DFT results

formula	space group	case	method	remark	result	measured
BaPtH6	R-3m	-	r²SCAN	-	mass density 5.89 g/cc; energy above the lowest-energy combination of other phases -59 meV/atom; cohesive energy per atom 3.27 eV atom⁻¹	-
K₅Te₃	#87	-	r²SCAN	-	magnetic moment per atom 0.00 μ_B/atom	-
pyrochlore Sc2Si2O7	Fd-3m	-	HSE06	-	ΔH_f -3.24 eV atom⁻¹	-
Ir3Sn7	Im-3m	-	r²SCAN	-	ΔH_f -0.25 eV atom⁻¹	-
pyrochlore In₂Ge₂O₇	-	(111)-oriented surface	r²SCAN	may be polar	specific surface energy 1.65 J/m2	-
Ba₃Sr₄O₇	#71	-	diffusion Monte Carlo on cohesion (with LDA's fixed nodes)	-	E_coh (DMC) 5.17 eV atom⁻¹	-
FeSbTe	#14	(100)-oriented surface	r²SCAN	-	specific surface energy 0.46 J/m2	-
rock salt LaSb	-	-	r²SCAN	-	B_0 56 GPa	bulk modulus 71.5 GPa (powder, high-pressure X-ray diffraction)
Na6Be8O11	P-1	-	HSE06	-	calculated minimum direct energy gap 5.40 eV	-
MnSnF4	P-1	-	PBEsol+DMFT at 600 K, paramagnetic	-	largest DMFT instantaneous on-site magnetic moment (z component) 4.93 μ_B; largest long-time local moment (z component, paramagnetic DMFT) 4.92 μ_B; PM-phase electronic gap within DMFT 4.57 eV	-
Mg₂ZnTe₃	#9	-	the Wannier-Mott model (on r2SCAN's masses and permittivity)	by the Wannier-Mott model	calculated binding energy of the exciton associated with the optical gap 0.05 eV	-
AgZnInTe₃	#8	-	G0W0@r2SCAN	-	calculated difference between the direct and fundamental G0W0 band gaps without excitonic effects 0.00 eV	-
Ti₃CO₂	#70	(010)-oriented surface	r²SCAN	-	specific surface energy 1.48 J/m2	-
LiGe₂N₃	#36	-	HSE06	-	calculated minimum direct energy gap 4.38 eV; calculated band gap including spin-orbit coupling 4.38 eV	band gap 4.16 eV
Al4CO4	Cmc21	-	G0W0 with the Bethe-Salpeter equation (from r2SCAN)	-	lowest G₀W₀-BSE excitation energy at Q = 0 5.82 eV; calculated binding energy of the exciton associated with the optical gap 0.57 eV	-
Ti₄In₂C	#141	-	r²SCAN	-	ΔH_f -0.52 eV atom⁻¹	-
CaCrF₆	#148	-	r2SCAN+U	-	shear modulus 16 GPa; modulus of elasticity 33 GPa	-
Mn₅Ni₈Sn₃	#166	-	r²SCAN	-	ΔH_f -0.24 eV atom⁻¹	-
perovskite CaRuO₃	-	-	r²SCAN	-	mass density 5.54 g/cc; energy above the lowest-energy combination of other phases -30 meV/atom; cohesive energy per atom 5.46 eV atom⁻¹; density of states at the Fermi level 0.37 per eV per atom	-
C36 NbZn₂	#194	(20-23)-oriented surface	r²SCAN	-	specific surface energy 2.12 J/m2	-
ferroelectric LiTaO₃	#161	-	the RPA on the volume (on r2SCAN's orbitals)	-	RPA equilibrium volume 10.45 A^3/atom	volume 10.56 Å³/atom (diffraction)
Pd₂P₂O₇	#15	-	r²SCAN	-	mass density 4.61 g/cc; energy above the lowest-energy combination of other phases -2 meV/atom; cohesive energy per atom 4.81 eV atom⁻¹	-
ThNiIn	#189	-	r2SCAN+rVV10	-	ΔH_f -0.53 eV atom⁻¹	-
SrTeO₄	#60	-	r²SCAN	-	electronic part of the relative permittivity at the r²SCAN level 3.11	-